Al3 Be1 Ca1 (space group I4mm, #107) by phonons alone in r2SCAN, at 300 K → mean free path of electrons at 300 K in r2SCAN 23.4 nm
zircon-type TaBO4, temperature: 300, grain: 20 by PBEsol → lattice thermal conductivity in its best direction at 300 K by the Boltzmann equation in PBEsol 52.27 W/(m K), lattice thermal conductivity in its worst direction at 300 K by the Boltzmann equation in PBEsol 43.17 W/(m K), ratio of the best direction's lattice thermal conductivity to the worst's at 300 K by the Boltzmann equation in PBEsol 1.21, mean lattice thermal conductivity with one isotope of each element at 300 K by the Boltzmann equation in PBEsol 46.35 W/(m K), mean width of the phonons, as a share of their frequency, at 300 K by the Boltzmann equation in PBEsol 0.7 %, share of the lattice thermal conductivity that is tunnelling between modes at 300 K by the Boltzmann equation in PBEsol 1 %
ordered Ba0.25Sr0.25Ca0.5Te (space group P63/mmc, #194) by r2SCAN with spin-orbit coupling → band gap with spin-orbit coupling in r2SCAN 1.62 eV
Be3 O4 Sr1 (space group P-62c, #190) by r2SCAN+rVV10 → formation energy -3.03 eV/atom
TaAs2S2 (space group R3m) by r2SCAN+D3 → volume 20.6 Å³/atom
Al1 Zn1 (space group P4/nmm, #129) by PBEsol → net magnetic moment 0.00 μB/atom
Ir2 Lu3 Si3 (space group Cmcm, #63) by r2SCAN+rVV10 → formation energy -1.09 eV/atom
Pt5 Y1 (space group F-43m, #216) by r²SCAN → volume 17.4 Å³/atom
TeO3 (space group Pnma) by HSE06 → theoretical band gap 2.86 eV; vs observed: TeO3 (VF3-type rhombohedral (phase I, beta-TeO3), R-3c): band gap = 3.25 eV (powder)
PbCu2Te3 (space group P21/m) by rev-vdW-DF2 → density 7.51 g/cm³, energy above competing phases 43 meV/atom, states at Fermi level 0.42 per eV per atom
Pd2TiIn (space group Fm-3m), pH: 7 by a Pourbaix diagram (r2SCAN, with tabulated energies of ions and oxides) → driving force to decompose in water at pH 7 and 1.23 V 3.25 eV per atom, share of its atoms other than O and H that dissolve or leave as gas at pH 7 and 1.23 V 0.0 %, volume of the solids with oxygen that it turns into at pH 7 and 1.23 V, over its own 2.2
double perovskite Sr2AlTaO6 (space group Fm-3m) by r²SCAN → electronic permittivity by r2SCAN 4.02